Calculated properties

O2Ta in R-3m
functional: PBE+D3(BJ)
crystal density: 9.480 g/cc
mean nearest-neighbour distance: 2.080 Å
length of lattice vector a: 3.043 Å
unit-cell parameter c: 13.96 Å
⟨dNN⟩ (O site, 3-fold coordination): 2.080 Å
measured: O2Ta (phase not stated): density = 10 g/cm³ (tetragonal)

InNi6Sn in P4/mmm
functional: DFT (PBE)
calculated bandgap energy: 0.00 eV

GaLiO2 in Pna21, -1% [010] uniaxial strain
functional: DFT (PBEsol)
longest O bond length in the first coordination shell: 1.980 Å
average transverse strain: 0.291 %

ordered Ti0.5Zr0.5O2 in Pc
functional: r2SCANh
calculated bandgap energy: 4.19 eV
measured: Ti0.5Zr0.5O2 (alloy, Pbcn): band gap = 3.65 eV (diffuse reflectance at room temperature)

ordered GaSe0.5S0.5 in P-6m2
functional: PBE+D3(BJ)
remark: without LO-TO splitting
highest phonon wavenumber at q = 0 (without LO–TO splitting): 341 cm⁻¹
measured: GaSe0.5S0.5 (alloy, layered hexagonal, P63/mmc): highest zone-centre phonon = 340 cm⁻¹ (Raman spectroscopy)

O6ScSr2Ta in P4/mmm
functional: DFT (PBEsol)
atomic volume: 13.2 Å³/atom

As6GaIn7Sb2 in Pm, under biaxial strain of -0.8% in the (100) plane
functional: DFT (PBEsol)
length of lattice vector a: 10.67 Å
lattice parameter b: 4.310 Å
unit-cell parameter c: 10.57 Å
crystal density: 5.659 g/cc
mean nearest-neighbour distance: 2.611 Å
shortest As nearest-neighbour distance: 2.468 Å

C4NbTa2V in Pmm2, -0.75% [100] uniaxial strain
functional: DFT (r2SCAN)
total energy per atom referenced to zero strain: 1.009 meV atom⁻¹
uniaxial stress (+ tensile, − compressive): -3.786 GPa

zinc-blende NY
functional: r2SCAN+rVV10
atomic volume: 18.2 Å³/atom
measured: NY (Fm-3m): volume = 14.50 Å³/atom (diffraction)

In in Im-3m
functional: DFT (r2SCAN)
density of states within about 0.2 eV of the Fermi energy: 0.454 states/eV per atom
mean Fermi velocity ⟨vF⟩: 15.54 10⁵ m/s

Mo2NbSe8W in P-6m2, +1.5% [1-100] uniaxial strain
functional: r2SCAN+rVV10
density of states within about 0.4 eV of the Fermi energy: 0.219 states/eV per atom

corundum-type Mn2O3 in R-3c
functional: DFT (PBEsol)
remark: not the ground state; doubtful
density of states within about 0.2 eV of the Fermi energy: 0.598 states/eV per atom
largest local spin magnetic moment μ_spin: 2.633 Bohr magnetons
measured: Mn2O3 (Pbca): ordered moment = 4.2 μB (for Mn, 2 K, neutron powder diffraction)

H6Na2Pt in Fm-3m, under biaxial strain of +3% in the (001) plane
functional: PET-OMat-S+D3(BJ) (machine-learned potential)
total energy per atom referenced to zero strain: 2.866 meV atom⁻¹
average in-plane stress (σxx + σyy)/2 (tensile > 0): 1.444 GPa

AlF4Tl in I4/mcm, under biaxial strain of +0.75% in the (110) plane
functional: DFT (PBEsol)
length of lattice vector a: 5.110 Å
unit-cell parameter c: 12.82 Å
crystal density: 6.099 g/cc
mean nearest-neighbour distance: 1.992 Å
shortest F nearest-neighbour distance: 1.789 Å
longest F bond length in the first coordination shell: 1.843 Å
measured: unstrained AlF4Tl (I4/mcm): a = 5.142, c = 12.807 Å (diffraction); unstrained AlF4Tl (tetragonal, P4/mmm): density = 6.09 g/cm³

HfMoN2 in Pnnm, +1% strain along [010], no Poisson relaxation
functional: PET-OMAD-S (machine-learned potential)
total energy per atom referenced to zero strain: 2.152 meV atom⁻¹
uniaxial stress (+ tensile, − compressive): 6.390 GPa

BiSbTe3, nanosheet, biaxially strained in plane by +0.5%
functional: PET-MAD-S 1.6 (machine-learned potential)
total energy per atom referenced to zero strain: 0.282 meV atom⁻¹
mean in-plane 2D stress (positive = tensile): 0.276 N/m